We ran hybrid DFT (HSE06) on K₂TeI₄ (I4/mmm, No. 139) and found that its lattice constant a is 8.381 Å, its lattice constant c is 9.270 Å, its density is 3.639 g/cm³, its mean distance to the nearest neighbour is 3.187 Å and its mean distance from I to its nearest neighbour is 2.957 Å.

We ran DFT (r2SCAN) on a Ga-for-Mg substitution in MgLaNO (Pca2₁, No. 29) (1-in-8 replacement) and found that its lattice constant a is 5.663 Å, its lattice constant b is 8.169 Å, its lattice constant c is 5.377 Å, its mean distance from the doped site to its 4 nearest neighbours is 1.899 Å and its change in volume per atom is -1.048 %.

When Ga₆PAs₅ (P4̄m2, No. 115) is calculated with DFT (r2SCAN), the lattice constant a is 3.982 Å and the lattice constant c is 16.89 Å.

We ran DFT (r2SCAN) on Cd substituting for Hf in HfCoSi (Pnma) (1 in 8) and found that its lattice constant a is 6.355 Å, its lattice constant b is 3.849 Å, its lattice constant c is 6.978 Å, its mean distance from the doped site to its 16 nearest neighbours is 2.971 Å and its change in volume per atom is 0.053 %.

When a P-for-Bi substitution (site 2 of 2) in Ba₈Bi₅Te (I4̄, No. 82) (1-in-10 replacement) is calculated with DFT (r2SCAN), the lattice constant a is 10.59 Å, the lattice constant c is 10.57 Å, the mean distance from the doped site to its 8 nearest neighbours is 3.532 Å and the change in volume per atom is -1.917 %.

When a P-for-N substitution (site 1 of 3) in NaC₄N₃ (P1̄, No. 2) (1-in-18 replacement) is calculated with hybrid DFT (HSE06), the lattice constant a is 3.831 Å, the lattice constant b is 7.767 Å, the lattice constant c is 9.429 Å, the mean distance from the doped site to its nearest neighbour is 1.543 Å and the change in volume per atom is 2.033 %.

We ran r2SCAN+D3(BJ) on InGaSe₃ (C2/m, No. 12) and found that its lattice constant a is 13.23 Å, its lattice constant b is 3.847 Å and its lattice constant c is 10.44 Å.

We ran DFT (r2SCAN) on a Mg-for-Pd substitution (next to 5 Pd and 5 Ti) in Ti₃Pd₅ (P4/mmm, No. 123) (1-in-20 replacement) and found that its lattice constant a is 3.280 Å, its lattice constant c is 11.49 Å, its mean distance from the doped site to its 10 nearest neighbours is 2.771 Å and its change in volume per atom is 0.632 %.

When MnBiS₂Cl (Pnma, No. 62) is calculated with hybrid DFT (HSE06) (remark: not the ground state), the lattice constant a is 9.533 Å, the lattice constant b is 3.890 Å, the lattice constant c is 12.46 Å, the density is 5.225 g/cm³, the mean distance to the nearest neighbour is 2.562 Å and the shortest distance between two atoms is 2.554 Å. In the lab, MnBiS2Cl (Pnma) shows a = 9.502, b = 3.88, c = 12.305 Å (diffraction, on the paper's own axes).

We ran DFT (r2SCAN) on a Ga-for-In substitution (site 2 of 2) in In₂Al₅As₅Sb₂ (Cm, No. 8) (1-in-6 replacement) and found that its lattice constant a is 7.251 Å, its lattice constant b is 4.186 Å, its lattice constant c is 24.04 Å, its mean distance from the doped site to its 4 nearest neighbours is 2.514 Å and its change in volume per atom is -1.071 %.

When an Au-for-Ag substitution in Ru₆CoAg (P4/mmm, No. 123) (1-in-4 replacement) is calculated with DFT (r2SCAN), the lattice constant a is 3.775 Å, the lattice constant c is 7.581 Å, the mean distance from the doped site to its 12 nearest neighbours is 2.723 Å and the change in volume per atom is 0.080 %.

When MoNi₅ (F4̄3m, No. 216) is calculated with DFT (r2SCAN), the lattice constant a is 6.470 Å.

When YbCuPbSe3 (Cmcm) is calculated with DFT (r2SCAN), the lattice constant a is 4.004 Å, the lattice constant b is 13.64 Å and the lattice constant c is 10.63 Å.

We ran DFT-PBEsol on TaMnRuGa (F4̄3m, No. 216) and found that its lattice constant a is 6.035 Å, its density is 12.29 g/cm³, its mean distance to the nearest neighbour is 2.613 Å and its shortest distance between two atoms is 2.613 Å.

We ran DFT (r2SCAN) on YPd₉In₂ (P4/mmm, No. 123) and found that its lattice constant a is 4.042 Å and its lattice constant c is 12.05 Å.

When La₃Y₂ScO₉ (Cm, No. 8) is calculated with DFT-PBEsol, the lattice constant a is 19.27 Å, the lattice constant b is 3.806 Å and the lattice constant c is 5.924 Å.